First-principles data

Task: estimate the vdW-DF-cx result for Th3Se3H3IBr2 in Cm (remark: doubtful: it includes the strain energy of another functional's geometry).
Answer: enthalpy of formation -1.5 eV per atom

Q: What does DFT-HSE06 give for B2NP in P3m1 (+2% biaxial strain in the (10-10) plane)?
A: The c lattice constant is 4.939 Å, the theoretical density is 3.086 g/cm³, the average distance from each atom to its closest neighbor is 1.694 Å, the minimum first-shell distance around N is 1.614 Å, the largest N–ligand distance in the first coordination shell is 1.767 Å and the ε<sub>⊥</sub> (normal to the (10-10) plane) is -0.565 %.

Task: estimate the DFT-PBEsol result for tetragonal Cu2 Mg1 Se4 Sn1 in No. 82 (under +1.5% shear between [110] and [001]).
Answer: lowest zone-center optical phonon frequency (negative if imaginary) 56.05 1/cm

Q: What does MACE-MPA-0 (machine-learned potential) give for AgIn5 in P4/mmm?
A: The volume is 25 Å^3/atom.

Task: estimate the DFT-r2SCAN result for triclinic Al1 Ca1 Ga3 O7 in No. 1 (uniaxial ε_[010] = +2%, ε<sub>⊥</sub> = 0).
Answer: strain energy E<sub>s</sub> 2.499 meV/atom and uniaxial stress σ (positive in tension) 3.116 GPa

Task: estimate the DFT-r2SCAN result for monoclinic MgV<sub>2</sub>O<sub>6</sub> (magnesium metavanadate) in No. 12 (P = 8 GPa).
Answer: theoretical density 3.991 g/cm³, average distance from each atom to its closest neighbor 1.739 Å, minimum first-shell distance around V 1.671 Å, largest V–ligand distance in the first coordination shell 2.111 Å and ΔV/V -20.72 %

Task: estimate the DFT-PBEsol result for Y2B3C in Imm2.
Answer: lowest zone-center optical phonon frequency (negative if imaginary) 183.8 1/cm

Task: estimate the DFT-PBEsol result for tetragonal Br4 I2 K2 Li1 Sc1 in No. 87.
Answer: low-frequency dielectric constant 12

Task: estimate the vdW-DF2 result for trigonal Al4 As3 Ga2 N3 in No. 156.
Answer: volume 18 Å^3/atom

Q: What does AK13 give for tetragonal As3 Ga6 P2 Sb1 in No. 115 (biaxial ε<sub>∥</sub> = +1%, (001) plane)?
A: The calculated band gap is 1.2 eV.

Q: What does DFT-r2SCAN give for monoclinic Cs1 F1 H1 in No. 12 (uniaxially strained by -1.5% along [100]) (remark: without LO-TO splitting)?
A: The highest phonon wavenumber at q = 0 (without LO–TO splitting) is 4236 1/cm.

Task: estimate the DFT-PBEsol result for hexagonal Hf2 N4 V1 Zr1 in No. 187 (with the lattice vectors of Hf<sub>2</sub>ZrTiN<sub>4</sub>).
Answer: electrical resistivity at 300 K 89 μΩ·cm

Task: estimate the vdW-DF3-opt1 result for cubic InN (indium(III) nitride) in No. 216 (biaxial ε<sub>∥</sub> = -4.5%, (110) plane).
Answer: lowest zone-center optical phonon frequency (negative if imaginary) 468.2 1/cm

Q: What does BEEF-vdW give for SrCa3Pt4Ga2 in C2?
A: The enthalpy of formation is -0.9 eV per atom.

Task: estimate the HSE06+D3(BJ) result for rhombohedral Cl6 Cu2 Sn1 in No. 146.
Answer: calculated direct gap E<sub>g</sub>,dir 2.416 eV, directionally averaged hole effective mass (harmonic mean) 3.348 mₑ, Voigt–Reuss–Hill shear modulus 9.51 GPa, polycrystalline Young's modulus (Hill) 24.88 GPa, elastic stiffness c11 48.79 GPa and elastic stiffness c12 23.07 GPa

Task: estimate the r²SCAN+D4 result for orthorhombic SiO<sub>2</sub> (silicon dioxide) in No. 72 (biaxial ε<sub>∥</sub> = -3.6%, (010) plane).
Answer: strain energy E<sub>s</sub> 11.31 meV/atom and mean in-plane normal stress in the tension-positive convention -4.220 GPa

Task: estimate the DFT-HSE06 result for AgInCl4 in I-4 (on the lattice of NaInCl4) (remark: doubtful: it relaxed to a cell whose proportions differ from the given one's by over 8%).
Answer: calculated band gap 3.9 eV

Q: What does HISS give for trigonal Ag2 La1 Mg1 Zn2 in No. 164?
A: The lowest zone-center optical phonon frequency (negative if imaginary) is 62.37 1/cm.

Task: estimate the PET-OMat-S (machine-learned potential) result for rhombohedral ordered ZnS<sub>0.2</sub>Se<sub>0.8</sub> in No. 160 (remark: without LO-TO splitting).
Answer: highest phonon wavenumber at q = 0 (without LO–TO splitting) 301 1/cm

Q: What does r²SCANh+SOC give for Cs2Sn2BrCl5 in Cm?
A: The calculated band gap is 3.3 eV.

Task: estimate the DFT-r2SCAN result for monoclinic Ag1 Au1 K2 S2 in No. 12 (remark: doubtful).
Answer: directionally averaged hole effective mass (harmonic mean) 0.452 mₑ

Task: estimate the DFT-PBEsol result for Ta2CoAl3 in R-3m.
Answer: elastic stiffness c33 352.6 GPa, elastic stiffness c44 122.8 GPa, direction-averaged ω<sub>p</sub> 3.565 eV, intraband plasma frequency ω<sub>p</sub> (E ∥ ab) 3.510 eV, intraband plasma frequency ω<sub>p</sub> (E ∥ c) 3.674 eV and mean ρ<sub>0</sub> × λ over crystal directions 12.79 10⁻¹⁶ Ω m²

Q: What does DFT-PBEsol give for CaIrO3-type magnesium metagermanate (biaxial ε<sub>∥</sub> = +2%, (010) plane)?
A: The volume is 9 Å^3/atom.
Measurements on unstrained MgGeO3 (C2/c) find a volume of 10.88 Å³/atom (293 K, diffraction).

Task: estimate the DFT-r2SCAN result for VWRhNi in Pmmm.
Answer: aggregate shear-wave velocity V<sub>S</sub> 3.111 km/s and Debye characteristic temperature from elastic data 438.4 K